Calculated properties

α-Zn2V2O7 [C2/c]; r²SCAN; bulk modulus 62 GPa; vs measured: bulk modulus 58 GPa (powder, synchrotron XRD under pressure)
monoclinic As4Te4 [No. 14]; r2SCAN+rVV10; shear elastic modulus 10 GPa; modulus of elasticity 24 GPa
monoclinic titanium platinum antimonide TiPt3Sb5 [No. 4]; r2SCAN+rVV10 (remark: the magnetic order is undecided); total magnetic moment per atom 0.05 μ_B/atom
orthorhombic tantalum tungsten nitride TaW2N5 [No. 61]; r²SCAN; calculated VBM–CBM gap 1.50 eV
ThMnAlGe [Cmcm]; r²SCAN; bulk modulus 93 GPa
monoclinic Ce-Os compound Ce4Os3 [No. 12]; r²SCAN; bulk modulus 106 GPa
Cu5FeSc6O13 [P-6m2]; r2SCAN+U; largest atomic magnetic moment 3.76 μ_B; magnetic polarization J 0.00 T; energy gain of the FM state over the most stable alternative spin configuration -259 meV per magnetic atom
trigonal silver zinc oxide Ag3ZnO2 [No. 157]; r²SCAN; theoretical density 8.08 g/cc; energy relative to competing phases 35 meV/atom; E_coh 3.22 eV atom⁻¹; density of states at the Fermi energy 0.10 per eV per atom
monoclinic zirconium tin sulfide ZrSnS4 [No. 12]; r2SCAN+rVV10; volume 24.8 Å³/atom
orthorhombic Be4BP [No. 62], (101) facet; r²SCAN; workfunction 3.69 eV
Sr2GeO3 [P21/c]; r²SCAN; E_f -2.52 eV atom⁻¹
Mo5NiP2 [Fmmm]; r2SCAN+rVV10; volume 13.6 Å³/atom
cubic Sc-Mn-Ni compound ScMnNi4 [No. 216], (210) facet; r²SCAN; surface energy 2.23 J/m2
monoclinic Sn2Sb2O5 [No. 10]; r2SCAN+rVV10; theoretical density 6.61 g/cc; energy relative to competing phases 156 meV/atom; E_coh 4.39 eV atom⁻¹; density of states at the Fermi energy 0.11 per eV per atom
monoclinic Cs2Ag4CdFe6F26 [No. 8]; r²SCAN; E_f -2.37 eV atom⁻¹
GaMo3O6 [R3]; r²SCAN; volume 12.1 Å³/atom
tetragonal yttrium cobalt gallium telluride YCoGaTe5 [No. 129]; r2SCAN+rVV10; E_f -0.44 eV atom⁻¹
trigonal sodium manganese oxide NaMn2O3 [No. 162]; r2SCAN+U; theoretical density 4.30 g/cc; energy relative to competing phases 113 meV/atom
ScNi4Si3 [P21/m]; r²SCAN; E_f -0.65 eV atom⁻¹
K3Mn5Al2Ge2O18 [P1]; r²SCAN; E_f -2.23 eV atom⁻¹
Sn2TcO6 [Pbcn]; r²SCAN; volume 11.6 Å³/atom
tetragonal K4Mg2OsTaO6F6 [No. 123]; r²SCAN; calculated VBM–CBM gap 0.34 eV
orthorhombic aluminum silicide AlSi [No. 51]; PET-MAD, harmonic, on a structure that the potential relaxed and DFT didn't; MLIP-predicted lowest ω_opt(Γ) (< 0 if imaginary) 32 cm^-1; highest Γ-point phonon frequency without LO-TO splitting (machine-learning potential) 500 cm^-1; lowest vibrational wavenumber among modes that double the unit cell (machine-learned force field, negative when imaginary) 18 cm^-1; imaginary soft-mode frequency from an ML potential (most negative value, 0 if none) 0 cm^-1; MLIP maximum phonon frequency 500 cm^-1; average phonon frequency from a machine-learning interatomic potential 271 cm^-1
monoclinic indium molybdenum oxide In2MoO3 [No. 14]; r²SCAN; calculated VBM–CBM gap 0.00 eV
Y2AgNiO5 [P3]; r2SCAN+U; E_f -2.48 eV atom⁻¹
monoclinic bismuth nickel hafnium oxide Bi2NiHfO6 [No. 7]; HSE06+D3; volume 13.0 Å³/atom
triclinic La2MgGeO6 [No. 2], (10-1) facet; r²SCAN (remark: may be polar); surface energy 1.26 J/m2
monoclinic La-Ag-Al compound La3Ag3Al2 [No. 11]; r²SCAN (remark: the magnetic order is undecided); total magnetic moment per atom 0.04 μ_B/atom
CuMnSbO4 [Imma]; r2SCAN+U; bulk modulus 112 GPa
FeCoRu2As8 [P2/m]; r²SCAN; shear elastic modulus 114 GPa; modulus of elasticity 272 GPa
monoclinic gold indium hafnium oxide AuInHfO5 [No. 4]; r2SCAN+rVV10; theoretical density 9.52 g/cc; energy relative to competing phases 26 meV/atom; E_coh 5.51 eV atom⁻¹
cubic cobalt zirconium germanide Co2ZrGe [No. 225]; r²SCAN; E_f -0.42 eV atom⁻¹